Calculated properties

In$_{3}$W$_{4}$Se$_{11}$ (space group P3, no. 143) was studied in vdW-DF3-opt2, where its total magnetic moment per atom equals 0.00 μB/atom.

Li$_{3}$TaPd$_{3}$S$_{4}$ (space group P$\bar{4}$3m, no. 215) was studied in HSE06, where its computed direct gap E$_{g}$^dir equals 1.68 eV.

Within r2SCAN+rVV10, BiSbTeSe$_{2}$ (space group R3m, no. 160) is found to have a density ρ of 6.83 g/cm^3, an energy relative to competing phases of -3 meV per atom and an atomization energy per atom of 2.97 eV atom⁻¹.

Ca$_{23}$ZrW$_{7}$PoO$_{48}$ (space group P$\bar{1}$, no. 2) was studied in r2SCAN, where its computed bandgap energy equals 1.48 eV.

Y$_{2}$BeO$_{4}$ (space group Pnma, no. 62) was studied in r2SCAN, where its volume per atom equals 13.0 Å³ per atom. As measured, it has a volume of 12.98 Å³/atom (diffraction).

Within r2SCAN, Hf$_{3}$W$_{3}$N (space group Fd$\bar{3}$m, no. 227) is found to have a density ρ of 15.78 g/cm^3, an energy relative to competing phases of 70 meV per atom, an atomization energy per atom of 7.44 eV atom⁻¹ and a total DOS at the Fermi energy of 0.74 per eV per atom.

La$_{5}$AgS$_{8}$ (space group I$\bar{4}$, no. 82) was studied in a learned potential, on slabs that it relaxed and DFT didn't, where its average surface energy of the equilibrium crystal shape from slabs relaxed with a machine-learned potential rather than DFT equals 0.89 J/m2, its Wulff area fraction of the main facet family from slabs relaxed with a machine-learning potential but not with DFT equals 24 %, its flatness of the equilibrium crystal shape from slabs relaxed with a machine-learning potential rather than DFT equals 1, its Wulff shape elongation (MLIP-relaxed slabs, no DFT relaxation) equals 1.15 and its Wulff shape sphericity (MLIP-relaxed slabs, no DFT relaxation) equals 0.96.

The (100) surface of HfAl$_{2}$ (space group Cmmm, no. 65) was studied in r2SCAN, where its surface energy σ equals 1.69 J/m2.